* NiTa2S5 (Cmcm): r²SCAN0 theoretical Eg (direct) 1.39 eV [experiment: optical gap 0.27 eV (for direct transitions, at an unstated temperature, by infrared spectroscopy, on a single crystal)]
* NbAgO3 (Pbcm), at the r2SCAN geometry: HSE06 with spin-orbit coupling theoretical Eg (direct) 3.14 eV [experiment: band gap 2.8 eV (polycrystal, UV-vis absorption)]
* diamond cubic Si: vdW-DF2 theoretical Eg (direct) 2.56 eV [experiment: smallest direct gap 3.37 eV (0 K, at Gamma point)]
* SrGa2S4 (Fddd): DFT (r2SCAN) theoretical Eg (direct) 3.28 eV
* CdK3B5O10 (P21/c), at the r2SCAN geometry: hybrid DFT (HSE06) (remark: it relaxed far from the starting structure) theoretical Eg (direct) 5.73 eV
* Ce2O3 (P-3m1): hybrid DFT (HSE06) theoretical Eg (direct) 2.94 eV [experiment: band gap 2.4 eV]
* In4P6S18 (P21/c): r²SCANh theoretical Eg (direct) 2.57 eV
* LaVI5O16 (P21/c): r²SCAN0 theoretical Eg (direct) 5.01 eV
* chalcopyrite GaCuTe2 (I-42d): DFT (PBE) theoretical Eg (direct) 0.17 eV [experiment: band gap 1.23 eV (chalcopyrite)]
* In2Ba2Se5 (Pbca): DFT (r2SCAN) theoretical Eg (direct) 1.93 eV
* orthorhombic ZnGeN2, at the r2SCAN geometry: G₀W₀@HSE06 theoretical Eg (direct) 3.78 eV [experiment: band gap 3.4 eV (beta-NaFeO2-type orthorhombic, powder, UV-vis diffuse reflectance)]
* orthorhombic SrH2: PBE0 theoretical Eg (direct) 5.64 eV
* rock-salt MnO (Fm-3m): revPBE+D3 (remark: D3 may have made this false) theoretical Eg (direct) 1.56 eV
* wurtzite InN (P63mc): HSEsol theoretical Eg (direct) 0.74 eV [experiment: band gap 0.69 eV (wurtzite, 298 K)]
* Tl2Cd2(SO4)3 (P213): HSEsol theoretical Eg (direct) 6.03 eV
* Li(H2SeO3)(HSeO3) (Pc), on the r2SCAN structure: B3LYP (remark: it relaxed far from the starting structure) theoretical Eg (direct) 6.31 eV [experiment: optical gap 4.9 eV (single crystal, 298 K, approximate value, optical absorption edge)]